intermetallic Au2AgCu2In2 (C2/m, no. 12)
functional: PET-OMAD-S (machine-learned potential)
E_form: -0.1 eV per atom

C6H8N8O8 (C2/m, no. 12), P = 3 GPa
functional: rVV10
harmonic average of the effective mass of holes over crystal directions: 1.090 m0

BaIrGeO6 (P312)
functional: TM
total magnetic moment per atom: 0.3 μB/atom

platinum(IV) fluoride (PtF4) (I4_1md, no. 109), uniaxial strain ∥ [110]: +0.75%
functional: PBEsol
volume: 13 Å3/atom
observed: unstrained PtF4 (Fdd2): volume 12.71 Å³/atom (293 K, diffraction)

gallium aluminum phosphide (GaAl2P3) (P3m1, no. 156), uniaxial strain ∥ [0001]: -1.6%
functional: MACE-MPA-0 (machine-learned potential)
strain energy per atom: 2.413 meV atom⁻¹
uniaxial tensile stress (negative in compression): -2.308 GPa

α-tungstia (P4/ncc, no. 130)
functional: vdW-DF3-opt1
volume: 13 Å3/atom
observed: volume 13.74 Å³/atom (diffraction)

FePt3Pd8 (P2/m)
functional: PET-OMat-S (machine-learned potential)
GH: 56.12 GPa
VRH Young's modulus: 150.2 GPa
Poisson's ratio νH in the Hill approximation: 0.338
polycrystalline longitudinal sound velocity: 4.098 km s⁻¹
polycrystalline transverse sound velocity: 2.026 km s⁻¹
ΘD (elastic): 273.9 K

diarsenic tritelluride (As2Te3) (R-3c, no. 167), in the unit cell of Sb2Te3
functional: HSE06
calculated direct gap Eg,dir: 0.844 eV
observed: unstrained As2Te3 (C2/m): band gap 0.43 eV

YGeSi (Cmcm, no. 63)
functional: PBEsol
N(E) within ~0.2 eV of EF: 0.427 states/eV per atom
GH: 53.45 GPa
VRH Young's modulus: 132.2 GPa
Poisson's ratio νH in the Hill approximation: 0.237
polycrystalline longitudinal sound velocity: 5.440 km s⁻¹
polycrystalline transverse sound velocity: 3.196 km s⁻¹

Mg2AgAu3Cu10 (Cm)
functional: HSE06
remark: doubtful: this method may have relaxed the cell to another structure than the given one
E_form: 0.0 eV per atom

NiCl2 (P21/c)
functional: PBEsol+DMFT
max. long-lived d moment (PM state): 1.832 μB
maximum equal-time d-shell moment: 1.876 μB

indium palladium bismuth antimonide (InPd4BiSb2) (Cm, no. 8), ordered Imm2 structure
functional: PBEsol
N(E) within ~0.4 eV of EF: 0.474 states/eV per atom

intermetallic Pt4In3Sn (I4/mmm, no. 139)
functional: PET-OMAD-S (machine-learned potential)
remark: doubtful: this method may have relaxed the cell to another structure than the given one
GH: 22.20 GPa
VRH Young's modulus: 63.36 GPa

intermetallic SrAgBi (P-6m2, no. 187)
functional: HSE06
elastic constant C33: 62.31 GPa
elastic constant C44: 11.49 GPa
Poisson's ratio νH in the Hill approximation: 0.281
polycrystalline longitudinal sound velocity: 3.032 km s⁻¹
polycrystalline transverse sound velocity: 1.673 km s⁻¹
ΘD (elastic): 175.9 K

gallium aluminum selenide (GaAlSe3) (Cmc2_1, no. 36)
functional: DD-RSH-CAM
calculated direct gap Eg,dir: 2.089 eV

cadmium magnesium telluride (Cd5Mg2Te7) (R3m, no. 160), uniaxial ε_[0001] = -2.4%, ε⊥ = 0
functional: HSE06
calculated bandgap: 1.9 eV

rubidium lithium magnesium selenide (RbLiMgSe2) (I-4m2, no. 119)
functional: LDA
harmonic average of the effective mass of holes over crystal directions: 1.033 m0

intermetallic Nb2Mn3Mo (R-3m, no. 166)
functional: PBEsol
N(E) within ~0.2 eV of EF: 1.232 states/eV per atom
spin polarization near the Fermi level: 2.34 %
GH: 75.29 GPa
VRH Young's modulus: 202.9 GPa
elastic constant C11: 329.7 GPa
elastic constant C12: 161.4 GPa

columbium carbide (NbC) (P-6m2, no. 187)
functional: PET-MAD-S 1.6 (machine-learned potential)
bulk modulus: 227 GPa
observed: NbC (Fm-3m): bulk modulus 300 GPa (ultrasonic)

Hf5RhNi4 (P4/mmm)
functional: r²SCAN-L
remark: doubtful: it includes the strain energy of another functional's geometry
E_form: -0.5 eV per atom

intermetallic Y3PdAg2 (P4/mmm, no. 123)
functional: PBEsol+DMFT
max. long-lived d moment (PM state): 0.020 μB
maximum equal-time d-shell moment: 0.745 μB
QP mass enhancement: 1.002

SrCaMgPAs (Cmc2_1, no. 36)
functional: PBEsol
remark: without LO-TO splitting
ω_max(Γ): 339 cm^-1

ZnWO4 (P2/c), at 20 GPa
functional: GLLB-SC
calculated direct gap Eg,dir: 4.869 eV

AgH2OCl (Pmma, no. 51), +1% (001) biaxial strain
functional: DD-r²SCANH
calculated bandgap: 4.3 eV

Heusler ZrCo2Sn (Fm-3m)
functional: PBEsol
total magnetic moment per atom: 0.5 μB/atom
observed: saturation moment per atom 0.4525 μB

C12H4I4O2S4 (P-1, no. 2), P = 1.5 GPa
functional: r²SCAN+D3(BJ)
unit cell dimension a: 6.707 Å
lattice constant b: 7.228 Å
lattice parameter c: 9.560 Å
ρ: 3.366 g/cc
mean nearest-neighbor separation: 1.424 Å
min. H–1NN distance: 1.078 Å
observed: C12H4I4O2S4 (P-1): a = 7.1, b = 7.729, c = 9.751 Å (single crystal, 300 K, synchrotron single-crystal X-ray diffraction, on the paper's own axes)

hafnium tungsten oxide (HfWO4) (P4/nmm, no. 129)
functional: PET-OMat-S (machine-learned potential)
lowest ω_opt(Γ) (< 0 if imaginary): 87.44 cm^-1

hafnium telluride (Hf3Te2) (I4/mmm, no. 139), biaxially strained by +2.4% in the (001) plane, cell otherwise fixed
functional: HSE12
N(E) within ~0.2 eV of EF: 0.297 states/eV per atom

Ga8In4AsPSb10 (Cm, no. 8)
functional: r2SCAN
volume: 30 Å3/atom

C2H6N10O2 (P-1, no. 2), -1% (001) biaxial strain
functional: r²SCAN+D3(BJ)
strain energy per atom: 0.371 meV atom⁻¹
direction-averaged in-plane stress σip (positive for tension): -0.713 GPa

ordered CsMg0.5Cd0.5Sb0.75As0.25 (Fmm2, no. 42), P = 1 GPa
functional: MS-B86bl
me*: 0.19 m0

titanium niobium molybdenum selenide (Ti2NbMoSe8) (Cm, no. 8), +0.5% (100) biaxial strain
functional: HSE06
total magnetic moment per atom: 0.1 μB/atom